DFT results

- AlAs2CaLi (space group No. 47): PET-OMat-S (machine-learned potential) volume 27 Å³/atom
- CGeSiSn (space group No. 25), under 12 GPa: PBEsol volume 16 Å³/atom
- O2PbSn (space group No. 36), ε_biax = +1.5% in the (001) plane: vdW-DF-C09 volume 18 Å³/atom
- Co2Fe5MnNi2 (space group No. 123), uniaxial [100] strain of -1%: MEAM (force field) volume 12 Å³/atom
- In2GaAl3As6 (space group Cm), +2% biaxial strain in the (010) plane: SevenNet-l3i5 (machine-learned potential) volume 26 Å³/atom
- ZB gallium arsenide, ε_biax = -3% in the (001) plane: PBE volume 23 Å³/atom [observed: unstrained GaAs (F-43m): volume = 22.59 Å³/atom (diffraction)]
- ordered PdNiSi0.5Ge1.5 (space group No. 6), ε_biax = -1% in the (001) plane: PBE volume 15 Å³/atom
- CuPt-ordered In0.5Ga0.5Sb, uniaxial [0001] strain of +2%: PET-OMAD-S (machine-learned potential) volume 32 Å³/atom
- Al2As3In (space group No. 156), uniaxial [0001] strain of +1.6%: SevenNet-l3i5 (machine-learned potential) volume 26 Å³/atom
- simple cubic antimony: TPSS volume 30 Å³/atom [observed: volume = 31.55 Å³/atom (diffraction)]
- La8Te (space group No. 189): PET-OMAD-S (machine-learned potential) volume 34 Å³/atom
- AsNaZn (space group No. 129): PBEsol volume 20 Å³/atom
- pyrite ruthenium disulfide, under 6 GPa: MACE-MPA-0 (machine-learned potential) volume 15 Å³/atom [observed: RuS2 (Pa-3) at ambient pressure: volume = 14.72 Å³/atom (diffraction)]
- C2SiTa (space group No. 156): PBE volume 12 Å³/atom
- BC8 carbon, ε_biax = -1.2% in the (110) plane: SevenNet-l3i5+D3(BJ) (machine-learned potential) volume 5 Å³/atom [observed: unstrained C (Fd-3m): volume = 5.67 Å³/atom (diffraction)]
- vacancy-ordered double perovskite cesium hexachlorotitanate, under 4 GPa: PET-OMat-S (machine-learned potential) volume 26 Å³/atom [observed: Cs2TiCl6 (Fm-3m) at ambient pressure: volume = 29.64 Å³/atom (diffraction)]
- GaGeO7ScSi (space group No. 1): r²SCAN volume 11 Å³/atom
- GeSi3 (space group P-4m2): PBEsol volume 21 Å³/atom
- PdNi5Sn2 (space group Pmm2): MACE-MPA-0 (machine-learned potential) volume 14 Å³/atom
- H4CoO2Cl2 (space group C2/m): r²SCAN volume 12 Å³/atom [observed: volume = 12.02 Å³/atom (5 K, diffraction)]
- GeO2 (space group C2/c), +0.8% biaxial strain in the (001) plane: PET-OMat-S (machine-learned potential) volume 17 Å³/atom [observed: unstrained GeO2 (P42/mnm): volume = 9.21 Å³/atom (diffraction)]
- lutetium oxyselenide (space group No. 164): PBEsol volume 16 Å³/atom
- HfSeTe (space group No. 187): PBE+D3(BJ) volume 26 Å³/atom
- Zr2Br3Cl5 (space group P1), -1% biaxial strain in the (001) plane: PBE+D3(BJ) volume 29 Å³/atom